Calculated properties

In the lab, PbSe (Fm-3m) shows a volume of 28.67 Å³/atom (298 K, diffraction). DFT (PBEsol) gives rock-salt PbSe (Fm-3m) a volume of 28.3 Å³ per atom.

In experiments on unstrained AgSc (Pm-3m), the volume is 19.86 Å³/atom (diffraction). DFT (r2SCAN) gives B2 AgSc (Pm-3m) (uniaxial [001] strain of +1%) a volume of 19.9 Å³ per atom.

DFT (PBEsol) gives Nb2TaTiC4 (I-4m2) a volume of 10.7 Å³ per atom.

AM05 gives GaBPSb (P3m1) (-1.5% uniaxial strain along [0001]) a volume of 19.1 Å³ per atom.